[rev-vdW-DF2] Hf2SSe2Te [Pm, no. 6]: formation energy from the elements = -1.3 eV atom⁻¹
[PW91] monoclinic Cu2GeS3 (remark: doubtful: it includes the strain energy of another functional's geometry): formation energy from the elements = -0.3 eV atom⁻¹; vs observed: formation enthalpy -213.7 kJ/mol, or -0.3691 eV/atom (298 K, EMF with Cu4RbCl3I2 solid electrolyte)
[MACE-MPA-0 (machine-learned potential)] BaSrSnTiO6 [Pmmm, no. 47]: formation energy from the elements = -2.8 eV atom⁻¹
[PET-MAD-S 1.6 (machine-learned potential)] yttrium gallium scandium nitride YGa3Sc6N10 [Pm, no. 6]: formation energy from the elements = -1.5 eV atom⁻¹
[WC] beta-HgS (remark: doubtful: it includes the strain energy of another functional's geometry): formation energy from the elements = -0.3 eV atom⁻¹; vs observed: formation enthalpy -54 kJ/mol (β, cubic)
[PET-MAD-S 1.6 (machine-learned potential)] tin silicide Sn3Si5 [P-43m, no. 215]: formation energy from the elements = 0.2 eV atom⁻¹
[SevenNet-l3i5 (machine-learned potential)] Mo-Pb compound MoPb2 [P6_222, no. 180] (remark: doubtful: it relaxed to a cell whose proportions differ from the given one's by over 8%): formation energy from the elements = 0.8 eV atom⁻¹
[SevenNet-0+D3(BJ) (machine-learned potential)] La3NbO7 [Cmcm]: formation energy from the elements = -3.4 eV atom⁻¹